Crystal & Space group & System & Functional & Result & expt. \\
\hline
Ag$_2$Ba & Imma, orthorhombic & - & PBEsol & D$_{calc}$ 7.31 g/cm3; electronic DOS g(E$_F$) 0.34 per eV per atom & - \\
F$_3$La & P6$_3$/mmc, hexagonal & - & PBEsol & volume 13.4 Å³/atom & volume = 13.70 Å³/atom (diffraction) \\
Li$_2$S$_4$SiSr & I$\bar{4}$2m, tetragonal & - & r2SCAN & DOS effective mass of electrons m$_{de}$ 0.45 m0; minimum directional electron effective mass 0.42 m0; heaviest principal electron mass 0.49 m0; energy separation to the next conduction band at the CBM 1.55 eV; m*$_{DOS}$,h 0.87 m0; smallest principal effective mass of holes 0.80 m0 & - \\
BaIrGe3 & I4mm & - & r2SCAN & D$_{calc}$ 8.53 g/cm3; formation energy with respect to competing phases -20 meV per atom; cohesive energy 4.72 eV atom⁻¹; electronic DOS g(E$_F$) 0.34 per eV per atom & - \\
Ca$_2$HoO$_6$Sb & Pc, monoclinic & - & r2SCAN & incompressibility 133 GPa & - \\
Cl$_6$Tl$_2$Zr & P2$_1$/c, monoclinic & - & r2SCAN, of the electrons alone, at long wavelengths & optical anisotropy Δn 0.009; n 1.949 & - \\
IOSm & P4/nmm, tetragonal & - & r2SCAN+rVV10 & sliding barrier ΔE$_{slide}$ 5.06 meV Å⁻²; sliding barrier ΔE$_{slide}$ (larger value if there are two inequivalent gaps) 5.06 meV Å⁻² & - \\
Ca$_2$N & R$\bar{3}$m, rhombohedral & wavelength: 1550, thickness: 10 & PBEsol, for the best-conducting or the mean polarisation & lowest plasmon energy for the most conductive or the average polarisation 1.28 eV; photon energy at which the imaginary part of the interband dielectric function reaches 1 (highest-conductivity polarization or polarization average) 1.58 eV & - \\
Au$_2$Yb & I4/mmm, tetragonal & - & r2SCAN & enthalpy of formation -0.82 eV atom⁻¹ & - \\
Ba2Sr & Cmmm & - & linear response in PBEsol & electron-phonon coupling strength 0.26 & - \\
Cu$_2$LaLi$_2$Si$_2$ & R$\bar{3}$m, rhombohedral & - & r2SCAN & phonon-limited electrical resistivity at 300 K in the lowest-resistivity direction 12.01 μΩ-cm; electrical resistivity anisotropy ratio (max/min) 5.71; ρ$_{ph}$(77 K) from Ziman's formula with r2SCAN 2.23 μΩ-cm; temperature coefficient of the phonon-limited resistivity at 300 K in r2SCAN 0.38 % per K; Drude relaxation time at 300 K (r2SCAN) 16.6 fs; plasma energy ħω_p (r2SCAN) 4.22 eV & - \\
TiGeTe6 & C2/m & - & r2SCAN+rVV10 & electron effective mass m* 0.29 m0 & - \\